{"compound": "NiCuN", "space_group": "P4/nmm", "system": "at 12 GPa", "method": "HISS", "remark": "doubtful: it relaxed to a cell whose proportions differ from the given one's by over 8%", "atomic volume [Å³ per atom]": 9.2}
{"compound": "La₂S₂Te", "space_group": "Immm", "method": "DFT (r2SCAN)", "atomic volume [Å³ per atom]": 36.1}
{"compound": "Sr₄BaS₅", "space_group": "I4/mmm", "method": "WC", "atomic volume [Å³ per atom]": 28.0}
{"compound": "K2SrOsO6", "space_group": "Fm-3m", "method": "MACE-MPA-0 (machine-learned potential)", "atomic volume [Å³ per atom]": 16.4}
{"compound": "Ga₃B₂Bi₅", "space_group": "I-4m2", "method": "hybrid DFT (HSE06)", "atomic volume [Å³ per atom]": 27.1}
{"compound": "V₃B₂", "space_group": "P4/mbm", "method": "DFT (PBEsol)", "atomic volume [Å³ per atom]": 9.6, "experimental value": "volume 10.02 Å³/atom (diffraction)"}
{"compound": "ScAlO3", "space_group": "R-3", "method": "DFT (r2SCAN)", "atomic volume [Å³ per atom]": 10.0, "experimental value": "ScAlO3 (Pnma): volume 9.30 Å³/atom (diffraction)"}
{"compound": "Ag2AlIn", "space_group": "R3m", "method": "DFT (r2SCAN)", "atomic volume [Å³ per atom]": 19.8}
{"compound": "InGaAl₂P₄", "space_group": "R3m", "method": "DFT (PBEsol)", "atomic volume [Å³ per atom]": 21.5}
{"compound": "Tl2SrPbBr6", "space_group": "R3", "method": "BEEF-vdW", "atomic volume [Å³ per atom]": 41.5}
{"compound": "Sr₄S₃Se", "space_group": "Pm-3m", "method": "DFT (r2SCAN)", "atomic volume [Å³ per atom]": 28.5}
{"compound": "M'-yttrium orthotantalate", "system": "-1% biaxial strain in the (010) plane", "method": "r2SCAN+SOC", "atomic volume [Å³ per atom]": 12.1, "experimental value": "unstrained YTaO4 (P2/c): volume 12.22 Å³/atom (diffraction)"}
{"compound": "NaCdGaTe₃", "space_group": "Cm", "method": "DFT (r2SCAN)", "atomic volume [Å³ per atom]": 35.0}
{"compound": "Ga₅In₃As₈", "space_group": "P3m1", "method": "MACE-MPA-0 (machine-learned potential)", "atomic volume [Å³ per atom]": 26.1}
{"compound": "Mg₅NbO₆", "space_group": "C2/m", "method": "AM05", "atomic volume [Å³ per atom]": 10.0}
{"compound": "A15 V₃Ir", "system": "+1.5% uniaxial strain along [001]", "method": "SevenNet-0 (machine-learned potential)", "atomic volume [Å³ per atom]": 13.7, "experimental value": "unstrained V3Ir (Pm-3n): volume 13.70 Å³/atom (diffraction)"}